Computed values

## WIr2Co (No. 40)
SCAN results
remark: doubtful: it includes the strain energy of another functional's geometry
ΔE relative to Amm2: 11.14 meV/atom

## CdSiN2 (I-42d)
GLLB-SC results
CBM effective mass: 0.32 m_e

## Ru3In2B2 (Cmmm)
PET-MAD-S 1.6 (machine-learned potential) results
remark: without LO-TO splitting
highest-frequency Γ mode without LO–TO splitting: 798 cm-1

## CaGeTe2 (No. 123)
DFT-r2SCAN results
V/N: 29.9 Å³ per atom

## Ge2Al2S5 (No. 164)
DFT-r2SCAN results
DOS within ~0.2 eV of E_F: 0.048 states/eV per atom

## SrCo3B (No. 74)
PBEsol+SOC results
DOS within ~0.2 eV of E_F: 0.923 states/eV per atom
highest spin moment of any atom: 1.275 Bohr magnetons
maximum absolute local orbital moment: 0.071 Bohr magnetons

## zirconium triselenide (No. 11), uniaxial strain ε = +1.6% along [001]
r2SCAN+D3(BJ) results
V/N: 24.2 Å³ per atom
experiment: unstrained ZrSe3 (P21/m): volume 23.89 Å³/atom (diffraction)

## C2H6Hg (No. 14)
rVV10 results
calculated band gap: 3.72 eV

## Ti2PdCuGa4 (No. 38), in the unit cell of Ti2PdAuGa4
DFT-PBEsol results
DOS within ~0.2 eV of E_F: 0.627 states/eV per atom

## lead(II) zirconate (No. 55), (001) in-plane biaxial strain of +3%, no out-of-plane cell relaxation
DFT-r2SCAN results
harmonic average of the effective mass of holes over crystal directions: 0.769 m_e
strain energy: 19.93 meV/atom
mean biaxial stress (tension positive): 6.459 GPa

## NiN4H6O4 (No. 12), at 4 GPa
vdW-DF-cx results
calculated band gap: 1.11 eV

## SrMgZnSi2 (No. 82)
DFT-r2SCAN results
V/N: 20.7 Å³ per atom

## Mo2VReS8 (No. 44), (010) biaxial strain, ε = -1.2%
rev-vdW-DF2 results
V/N: 17.2 Å³ per atom

## KYS2 (No. 166), in the unit cell of KLaS2
DFT-PBEsol results
CBM effective mass: 0.68 m_e

## C4H5N3Te (No. 2)
SOGGA11 results
remark: doubtful
CBM effective mass: 2.21 m_e

## MgCd2Te3 (C2), +4.5% shear strain between [100] and [010]
DFT-HSE06 results
calculated smallest valence-to-conduction band gap at the same k-point: 1.580 eV

## zinc zirconate (No. 161), in the unit cell of ZnTiO3
PET-OMat-S (machine-learned potential) results
bulk modulus B_0: 258 GPa

## Sc4ZrFe5 (No. 123), at 6 GPa
MS-PBEl results
DOS within ~0.2 eV of E_F: 0.809 states/eV per atom
highest spin moment of any atom: 2.014 Bohr magnetons

## CaAgSb (No. 187)
DFT-PBEsol results
calculated band gap: 0.00 eV

## Fe4IrMnSi2 (P-4m2)
DFT (LDA) results
net spin moment: 0.92 μB per atom

## TiW6Al (No. 123)
MACE-MPA-0 (machine-learned potential) results
stiffness matrix element C44: 98.87 GPa
VRH Poisson's ratio: 0.345
longitudinal acoustic velocity (polycrystalline average): 5.068 km s⁻¹
polycrystalline shear wave velocity: 2.463 km s⁻¹
elastic-constant Debye temperature T_D: 328.1 K

## TaPd2In (No. 123)
DFT-r2SCAN results
DOS within ~0.2 eV of E_F: 0.687 states/eV per atom
avg. Fermi velocity v_F: 3.697 10⁵ m/s

## Cs2TeCl4I2 (No. 87)
DFT-r2SCAN results
calculated band gap: 1.95 eV

## Zr3Pd2NiAl3 (No. 189), uniaxial strain ε = +1% along [11-20]
SevenNet-0 (machine-learned potential) results
remark: doubtful: it relaxed to a cell whose proportions differ from the given one's by over 8%
strain energy: 0.120 meV/atom
axial stress under uniaxial loading (tensile positive): 0.228 GPa

## YOs2GeP (No. 107)
MACE-MPA-0 (machine-learned potential) results
V/N: 16.9 Å³ per atom

## Pb3Be3S2Se4 (No. 8)
DFT-r2SCAN results
E_f: -0.64 eV/atom

## Ta4OsFe3 (No. 123)
r2SCAN+rVV10 results
DOS within ~0.2 eV of E_F: 0.554 states/eV per atom
spin polarization ratio near the Fermi energy: 54.80 %
highest spin moment of any atom: 1.885 Bohr magnetons

## PbSn2Se2Te (No. 156)
DFT (LDA) results
V/N: 27.6 Å³ per atom

## VSn4S10 (No. 164)
rVV10 results
net spin moment: 0.07 μB per atom

## Mo4ZrN4 (No. 87)
HSE12s results
DOS within ~0.2 eV of E_F: 0.337 states/eV per atom

## Zn2PtO4 (Imma), Imma order with 46% unlike pairs
sX-LDA results
remark: doubtful: it includes the strain energy of another functional's geometry
total-energy difference E − E(ordered Cmmm): 247.3 meV/atom

## AcOH (No. 166)
RS-DDH results
calculated band gap: 4.97 eV